Computed values

HfFeAl<sub>5</sub> intermetallic in P4/mmm; MACE-MPA-0 (machine-learned potential); bulk modulus 139 GPa
hydrogen bromide (HBr) in I4mm; LDA; energy relative to the Cmc21 structure 85.85 meV/atom
WCrNi<sub>6</sub> intermetallic in Pmm2, under uniaxial strain of -2% in the [010] direction; vdW-DF2; net moment 0.00 μB/atom
Fe<sub>3</sub>Ni<sub>5</sub> intermetallic in P4/mmm, at a pressure of 9 GPa; mBEEF; density of states within about 0.2 eV of the Fermi level 0.568 states/eV per atom; spin polarisation near the Fermi level -53.97 %; largest spin moment on one atom 2.858 μB
potassium ruthenium hydride (K<sub>2</sub>RuH<sub>6</sub>) in P-3m1; LDA (remark: doubtful: it includes the strain energy of another functional's geometry); energy of formation -0.11 eV/atom
Ta<sub>3</sub>Ru intermetallic in P4/mmm, ε<sub>biax</sub> = +1.5% in the (001) plane; optPBE-vdW; volume 17.4 Å³/atom
LuAu2 in P6/mmm, +3.6% uniaxial strain along [0001]; WC; density of states within about 0.2 eV of the Fermi level 0.589 states/eV per atom; mean Fermi velocity 6.044 10⁵ m/s; uniaxial stress, positive in tension 3.576 GPa
MgPbBi<sub>2</sub> intermetallic in P4/mmm; LDA; energy of formation -0.05 eV/atom
D019 WCo<sub>3</sub> in P6<sub>3</sub>/mmc, ε<sub>biax</sub> = +1.2% in the (0001) plane; PBEsol; calculated band gap 0.00 eV
tantalum molybdenum selenide (TaMo<sub>3</sub>Se<sub>8</sub>) in P-6m2, ε<sub>biax</sub> = -0.8% in the (0001) plane; r2SCAN+D3(BJ); density of states within about 0.4 eV of the Fermi level 0.199 states/eV per atom; energy relative to the unstrained cell 2.016 meV/atom; mean in-plane stress, positive in tension -1.828 GPa
HfZrS<sub>2</sub>Te<sub>2</sub>, sheet, uniaxially strained in-plane by +0.5%, normal to a shortest lattice vector; r²SCAN (remark: doubtful: the k-mesh, or the interpolation on it, may be too coarse); lowest optical phonon at the zone centre (negative if imaginary) -107.3 cm⁻¹
Co<sub>2</sub>PtNi intermetallic in Amm2, ε<sub>biax</sub> = -1.5% in the (100) plane; SOGGA (remark: doubtful: the average over energy may be far from the value at the Fermi level itself, and can even change the other way); density of states within about 0.2 eV of the Fermi level 1.000 states/eV per atom; spin polarisation near the Fermi level -66.71 %
Sn<sub>4</sub>Zn<sub>2</sub>S<sub>3</sub>Se<sub>3</sub> in C2/m, at a pressure of 6 GPa; PBEsol; density of states within about 0.4 eV of the Fermi level 0.211 states/eV per atom
C<sub>8</sub>H<sub>4</sub>I<sub>2</sub>O<sub>2</sub> in C2/c, constrained to the C<sub>8</sub>H<sub>4</sub>Br<sub>2</sub>O<sub>2</sub> lattice; HSE06+D3(BJ); calculated band gap 4.35 eV
barium manganese oxide (Ba<sub>2</sub>MnO<sub>3</sub>) in P-3m1, at a pressure of 8 GPa; HSE06; volume 15.9 Å³/atom; vs observed: Ba2MnO3 (Cc) at ambient pressure: volume 17.88 Å³/atom (diffraction)
AgAlS2 in Pna21, -1.5% uniaxial strain along [001]; PET-OMAD-S+D3(BJ) (machine-learned potential); volume 20.0 Å³/atom; vs observed: unstrained AgAlS2 (P3m1): volume 18.14 Å³/atom (diffraction)
Cr3Au5 in Cmmm, +1.5% biaxial strain in the (001) plane; PBEsol (remark: not the ground state); volume 16.5 Å³/atom
GdAu<sub>2</sub>Mg intermetallic in Fm-3m; LDA+U; net moment 1.82 μB/atom
magnesium silver phosphide (MgAg<sub>5</sub>P) in P4/mmm; PBEsol; volume 17.4 Å³/atom
potassium hexafluoroaluminate (K<sub>3</sub>AlF<sub>6</sub>) in Fm-3m; HSE06; lattice constant a 8.622 Å; density 2.677 g/cm³; mean distance to the nearest neighbour 2.133 Å; shortest distance from F to its first shell of neighbours 1.813 Å; longest distance from F to its first shell of neighbours 1.813 Å
Mg<sub>6</sub>Pd<sub>8</sub>SbAs in P2/m, ε<sub>biax</sub> = +1% in the (001) plane; PET-MAD-S 1.6 (machine-learned potential); energy relative to the unstrained cell 1.806 meV/atom; mean in-plane stress, positive in tension 1.801 GPa
Ni5Sn in R32, no spin; PBEsol; calculated band gap 0.00 eV
Co<sub>5</sub>Ga<sub>4</sub>Al intermetallic in P4/mmm, under uniaxial strain of +1.5% in the [110] direction; HSE12s+SOC; calculated band gap 0.00 eV
Sc<sub>3</sub>SbIn<sub>2</sub>F<sub>14</sub> in Imm2; PBEsol; calculated band gap 3.75 eV
zirconium hafnium oxide (Zr<sub>3</sub>HfO<sub>8</sub>) in Pmm2; LDA; calculated smallest direct gap 4.151 eV
C20H20F6O4PS12 in P-1, at 6 GPa; HSE06+D3(BJ); calculated band gap 0.00 eV
γ-zirconium monohydride in P4<sub>2</sub>/mmc, ε<sub>biax</sub> = +0.8% in the (001) plane; r²SCAN; volume 13.2 Å³/atom; vs observed: unstrained ZrH (P42/mmc): volume 13.01 Å³/atom (diffraction)
Ag<sub>2</sub>AsF<sub>8</sub> in C2/m; HSE06+D3(BJ) (remark: doubtful: it includes the strain energy of another functional's geometry); energy of formation -1.63 eV/atom
C6H18Cl4P2Si in P21/c, at 1 GPa; HSE06+D3; lattice constant a 6.378 Å; lattice constant b 8.005 Å; lattice constant c 12.86 Å; density 1.666 g/cm³; mean distance to the nearest neighbour 1.315 Å; shortest distance from H to its first shell of neighbours 1.087 Å
Zn<sub>4</sub>SSePo<sub>2</sub> in I-42m, under uniaxial strain of +2% in the [110] direction; PET-MAD-S 1.6 (machine-learned potential); volume 26.2 Å³/atom
Ni5MgAs in P4/mmm; r²SCAN; reflectance at 589 nm 64.42 %; refractive index at 589 nm 2.304; extinction coefficient at 589 nm 3.871; refractive index at 193 nm 1.358; extinction coefficient at 193 nm 1.824
lithium scandium hafnium oxide (LiScHf<sub>2</sub>O<sub>6</sub>) in R3, constrained to the LiScPb<sub>2</sub>O<sub>6</sub> lattice; HSE06 (remark: doubtful); hole mass (harmonic mean over directions) 2.776 m_e